Within an optimally tuned hybrid with spin-orbit coupling, NbCs3Te4 (Pnma) is found to have a calculated band gap E_g of 2.72 eV.

Within HSE06 hybrid DFT, Ga2Si2O7 (C2/m) is found to have a calculated band gap E_g of 5.74 eV.

Within HSEsol, Sc6TeO12 (R-3) is found to have a calculated band gap E_g of 5.66 eV.

Within HSE06 hybrid DFT, V7TaAl6Ga3Zn14CuN32 (P1) is found to have a calculated band gap E_g of 2.12 eV.

Within r2SCAN meta-GGA, Co3Zr2ScSb3 (Imm2) is found to have a calculated band gap E_g of 0.00 eV.

Within r2SCAN meta-GGA, Sc2ZrW2ReOs2 (R-3m) is found to have a calculated band gap E_g of 0.00 eV.

Within HSE06 hybrid DFT, Na23Sb7S31 (C2) is found to have a calculated band gap E_g of 2.15 eV.

Sr2Zr3O8 (C2/m) was studied in HSE06 hybrid DFT, where its calculated band gap E_g equals 5.51 eV.

K2SiTeO6 (R3) was studied in HSE06 hybrid DFT, where its calculated band gap E_g equals 5.14 eV.

Within r2SCAN meta-GGA, In2VO4(AsO4) (Amm2) is found to have a calculated band gap E_g of 3.04 eV.

Within HSE06 hybrid DFT, NbCrYCaO6 (Pc) is found to have a calculated band gap E_g of 1.32 eV.

Sn2TeI2 (P21/m) was studied in r²SCAN+rVV10, where its calculated band gap E_g equals 1.26 eV.

Y2Lu2C3 (I213) was studied in HSE06 hybrid DFT, where its calculated band gap E_g equals 1.14 eV.

ordered GeSe0.5S0.5 (P21/m) was studied in HSE06 hybrid DFT, where its calculated band gap E_g equals 1.42 eV. Experiment gives GeSe0.5S0.5 (alloy, Pnma) a band gap of 1.38 eV (polarised absorption and photoreflectance).

Within HSE06 hybrid DFT, AlGaS3 (P31c) is found to have a calculated band gap E_g of 3.22 eV.

LiSbTe2 (P-3m1) was studied in HSE06 hybrid DFT, where its calculated band gap E_g equals 1.00 eV.